Calculated properties

orthorhombic NiPtCo<sub>2</sub> [Cmmm] by DFT-PBEsol → mean atomic volume 12 A^3/atom
trigonal Al<sub>2</sub>GaN<sub>2</sub>As [P3m1] by DFT-PBEsol → mean atomic volume 14 A^3/atom
RuCrCN [P-6m2] by PET-OMat-S (machine-learned potential) → mean atomic volume 9 A^3/atom
tetragonal ordered Sr<sub>0.5</sub>Ca<sub>0.5</sub>TiO<sub>3</sub> [P4/mmm], at 8 GPa by PET-OMat-S (machine-learned potential) → mean atomic volume 12 A^3/atom
rhombohedral CoRh [R-3m], +0.8% axial strain in the [0001] direction by MACE-MPA-0 (machine-learned potential) → mean atomic volume 13 A^3/atom
AlInGa2Sb4 [P-4m2], -1% biaxial strain in the (100) plane by AM05 → mean atomic volume 30 A^3/atom
pyrochlore La2Ti2O7 [Fd-3m], +1.5% uniaxial strain along [110] by DFT-r2SCAN → mean atomic volume 13 A^3/atom [measured: unstrained La2Ti2O7 (P21): volume = 12.65 Å³/atom (diffraction)]
trigonal Sc<sub>2</sub>O<sub>3</sub> [P-3m1] by rigid-ion Morse (force field) → mean atomic volume 12 A^3/atom [measured: Sc2O3 (Ia-3): volume = 11.89 Å³/atom (296 K, diffraction)]
rhombohedral ordered InGa<sub>0.5</sub>Al<sub>0.5</sub>O<sub>3</sub> [R3] by DFT-r2SCAN → mean atomic volume 11 A^3/atom
simple cubic Sb by vdW-DF-cx → mean atomic volume 29 A^3/atom [measured: volume = 31.55 Å³/atom (diffraction)]
orthorhombic Zn<sub>4</sub>Cu<sub>2</sub>AuPt [Pmmm] by DFT-PBEsol → mean atomic volume 14 A^3/atom
CdZn3Se2Te2 [Pm] by Stillinger-Weber (force field) → mean atomic volume 27 A^3/atom
CaSrHf2O6 [P4/mmm] by DFT-PBEsol → mean atomic volume 14 A^3/atom
orthorhombic NiCoGeSi [Pmc2<sub>1</sub>], +1.5% axial strain in the [100] direction by DFT-PBEsol → mean atomic volume 12 A^3/atom
ZrTi5N6 [C2/m] by PET-OMat-S (machine-learned potential) → mean atomic volume 10 A^3/atom
NbMo3S8 [Imm2] by PBE+D3(BJ) → mean atomic volume 18 A^3/atom
trigonal WTaC [P3m1] by DFT-PBE → mean atomic volume 13 A^3/atom
hexagonal Sn<sub>4</sub>Ru<sub>6</sub>GdLa [P6/mmm] by DFT-PBEsol → mean atomic volume 19 A^3/atom
tetragonal PVO<sub>4</sub> [I4<sub>1</sub>/a] by DFT-PBEsol (remark: doubtful) → mean atomic volume 9 A^3/atom [measured: PVO4 (Cmcm): volume = 10.65 Å³/atom (diffraction)]
orthorhombic TaTi<sub>2</sub>HfSi<sub>4</sub> [Pmmm] by DFT-PBE → mean atomic volume 16 A^3/atom
rhombohedral PtPb<sub>4</sub>O<sub>6</sub> [R-3c] by DFT-PBEsol → mean atomic volume 16 A^3/atom
WC-type NbN, +2.25% equibiaxial strain in (0001) by SCAN → mean atomic volume 11 A^3/atom [measured: unstrained NbN (P-6m2): volume = 10.44 Å³/atom (diffraction)]
monoclinic VTaTiSi<sub>6</sub> [P2] by DFT-PBE → mean atomic volume 14 A^3/atom
Li2MnO2F [Cc], +2% biaxial strain in the (001) plane by CHGNet 0.3.0 (machine-learned potential) → mean atomic volume 10 A^3/atom
tetragonal SnTiCa<sub>2</sub>O<sub>6</sub> [P4/mmm] by AM05 → mean atomic volume 12 A^3/atom
tetragonal MgSnO<sub>2</sub> [P4mm] by PBE+D3(BJ) → mean atomic volume 17 A^3/atom
orthorhombic ordered SnW<sub>0.5</sub>Mo<sub>0.5</sub>Se<sub>4</sub> [Imm2], -2.4% axial strain in the [001] direction by r2SCAN+rVV10 → mean atomic volume 23 A^3/atom
KVOS [Pmm2] by DFT-PBEsol → mean atomic volume 21 A^3/atom
monoclinic Nb<sub>3</sub>Hf<sub>5</sub>N<sub>8</sub> [P2/m], -0.5% axial strain in the [100] direction by PET-OMAD-S (machine-learned potential) → mean atomic volume 11 A^3/atom
monoclinic NbOI<sub>2</sub> [C2], -1% axial strain in the [001] direction by PBE+D3(BJ) → mean atomic volume 27 A^3/atom
monoclinic In<sub>2</sub>O<sub>3</sub> [C2/m] by revPBE → mean atomic volume 14 A^3/atom [measured: In2O3 (R-3c): volume = 12.61 Å³/atom (diffraction)]
8H-SiC [P6<sub>3</sub>mc], -0.8% equibiaxial strain in (10-10) by PET-OMAD-S (machine-learned potential) → mean atomic volume 10 A^3/atom [measured: unstrained SiC (8-layer polytype, P63mc): volume = 10.34 Å³/atom (diffraction)]